Simulation summary

cubic elemental iron (Fe) (space group Fm3̄m, no. 225) | DFT-PBEsol (remark: doubtful) | density of states within about 0.2 eV of the Fermi energy: 1.628 states/eV per atom | Fermi-surface average of vF: 3.740 10⁵ m/s | G_VRH: 189.8 GPa | Hill-averaged Young's modulus: 475.5 GPa | elastic stiffness constant C11: 472.3 GPa | elastic stiffness constant C12: 244.1 GPa; vs measured: Fe (Im-3m): Young's modulus = 210 GPa (welded); Fe (α, Im-3m): shear modulus = 82 GPa (293 K)
perovskite rubidium cobalt trifluoride | DFT-PBEsol | magnetic moment per atom: 0.00 μB per atom
tetragonal strontium gallium tantalate (Sr₂GaTaO₆) (space group I4/m, no. 87), uniaxial strain ∥ [001]: -2% | PET-OMat-S (machine-learned potential) | energy relative to the unstrained structure: 3.108 meV atom⁻¹ | σ (uniaxial, tension positive): -3.996 GPa
1T-vanadium(IV) sulfide | DFT-PBE | density of states within about 0.2 eV of the Fermi energy: 0.475 states/eV per atom | Fermi-surface average of vF: 3.222 10⁵ m/s | DOS spin polarization near EF: 1.65 % | largest local magnetic moment (spin contribution): 0.835 Bohr magnetons
rhombohedral PbGeSSe (space group R3m, no. 160) | DFT-PBEsol | formation energy: -0.38 eV/atom
monoclinic HgCo₂O₃ (space group Cm, no. 8) | DFT-PBE | volume per atom: 14.3 A^3/atom
monoclinic RuNi₃Ge₂Si₂ (space group Pm, no. 6) | DFT-PBE (remark: doubtful: it includes the strain energy of another functional's geometry) | formation energy: -0.40 eV/atom
Zr4Si3Ge (space group P2/m) | DFT-PBEsol | volumetric mass density: 6.043 g/cm^3 | nearest-neighbor distance averaged over all atoms: 2.722 angstrom | a-axis lattice constant: 4.846 angstrom | b-axis lattice constant: 3.910 angstrom | c-axis length: 7.620 angstrom | angle β between the conventional lattice vectors a and c: 96.79 deg
alpha-nickel sulphide (space group P6₃/mmc, no. 194), under biaxial strain of +2.4% in the (112̄0) plane | DFT-PBEsol | theoretical Eg: 0.00 eV; vs measured: unstrained NiS (hexagonal NiAs-type, low-temperature phase, P63/mmc): band gap = 0.15 eV (single crystal, optical reflectivity)
ScBi2FeO6 (space group R3), -1.2% biaxial strain in the (0001) plane | DFT-PBEsol | volume per atom: 12.8 A^3/atom
rhombohedral Ge₃Si₃N₈ (space group R3̄m, no. 166) | rSCAN | hole conductivity effective mass (directional harmonic mean): 0.813 mₑ
rhombohedral ScZnInO₄ (space group R3m, no. 160), +4.5% [0001]/[11̄00] shear strain | DFT-PBE | nearest-neighbor distance averaged over all atoms: 2.053 angstrom | min. O–1NN distance: 1.985 angstrom | maximum first-shell O–neighbour separation r_max: 2.270 angstrom
monoclinic Ti₃Se₂O₄ (space group C2, no. 5), under biaxial strain of +3% in the (001) plane | DFT-PBE | a-axis lattice constant: 6.093 angstrom | b-axis lattice constant: 11.74 angstrom | c-axis length: 6.553 angstrom | volumetric mass density: 2.599 g/cm^3 | nearest-neighbor distance averaged over all atoms: 1.950 angstrom | min. Se–1NN distance: 2.413 angstrom
rhombohedral Li₃CaMnP₃ (space group R3̄, no. 148) | DFT-r2SCAN | hole conductivity effective mass (directional harmonic mean): 1.086 mₑ | largest local magnetic moment (spin contribution): 2.564 Bohr magnetons
rhombohedral Hf₂ZrS₆ (space group R3̄, no. 148), under biaxial strain of +1% in the (0001) plane | GW (G0W0@PBE) | theoretical minimum direct energy gap: 2.349 eV
orthorhombic BAlPSb (space group Pmm2, no. 25) | DFT-PBE (remark: without LO-TO splitting) | maximum zone-center phonon frequency (no LO-TO splitting): 571 1/cm
KLiMn3O6 (space group C2), at 12 GPa | DFT (LDA) | magnetic moment per atom: 0.27 μB per atom
cubic HfPt (space group Pm3̄m, no. 221), fixed HfRu cell | DFT-PBE | elastic stiffness constant C44: 69.27 GPa | ν (Hill average): 0.428
Nb3GeO8 (space group P4/mmm) | DFT-PBE | volume per atom: 10.7 A^3/atom
tetragonal Cd₂MnGeO₅ (space group P4/nmm, no. 129) | DFT-r2SCAN | largest local magnetic moment (spin contribution): 4.500 Bohr magnetons
MgCu4Sn (space group F-43m) | DFT-PBEsol | density of states within about 0.2 eV of the Fermi energy: 0.151 states/eV per atom
Sc2SeTe2, sheet | DFT-PBEsol | electron affinity χ: 5.03 eV
tetragonal Mg₂CdFeO₄ (space group P4/mmm, no. 123) | DFT-PBE | density of states within about 0.2 eV of the Fermi energy: 0.369 states/eV per atom | DOS spin polarization near EF: -69.53 % | largest local magnetic moment (spin contribution): 2.740 Bohr magnetons
Mo₂S₃Se, nanosheet | HSEsol (remark: doubtful) | electron affinity χ: 3.75 eV
hexagonal Hf₆BiSb (space group P6̄m2, no. 187) | DFT (LDA) (remark: doubtful: the average over energy may be far from the value at the Fermi level itself, and can even change the other way) | density of states within about 0.2 eV of the Fermi energy: 1.218 states/eV per atom
trigonal BaScGeH (space group P3m1, no. 156), fixed BaAlGeH cell | DFT-HSE06 | theoretical minimum direct energy gap: 1.874 eV
hexagonal HfZrTiN₃ (space group P6̄m2, no. 187) | PET-OMAD-S (machine-learned potential) | G_VRH: 142.7 GPa | Hill-averaged Young's modulus: 357.9 GPa | elastic stiffness constant C11: 450.1 GPa | elastic stiffness constant C12: 153.3 GPa | elastic stiffness constant C13: 120.1 GPa | elastic stiffness constant C33: 496.6 GPa
tetragonal Sn₅Cu₃O₈ (space group P4mm, no. 99) | LDA+U | density of states within about 0.4 eV of the Fermi energy: 0.334 states/eV per atom
hexagonal TaNbCo₃Ga (space group P6̄m2, no. 187), uniaxial strain ∥ [0001]: -1.6% | DFT-PBE | a-axis lattice constant: 4.931 angstrom | c-axis length: 7.549 angstrom | volumetric mass density: 10.87 g/cm^3 | nearest-neighbor distance averaged over all atoms: 2.487 angstrom | min. Ga–1NN distance: 2.398 angstrom | maximum first-shell Ga–neighbour separation r_max: 2.400 angstrom
monoclinic ZrPtS₄ (space group P2/m, no. 10), (100) in-plane biaxial strain of -4.5%, no out-of-plane cell relaxation | PBE0@PBE | theoretical Eg: 1.32 eV
orthorhombic caesium tetrabromozincate (Cs₂ZnBr₄) (space group Pnma, no. 62), uniaxial strain ∥ [010]: +1.5% | HSE06@PBE | theoretical minimum direct energy gap: 5.115 eV
Ga3As2Sb (space group I-4m2) | DFT (LDA) | lowest Γ-point phonon frequency excluding acoustic modes (imaginary reported as negative): 54.85 1/cm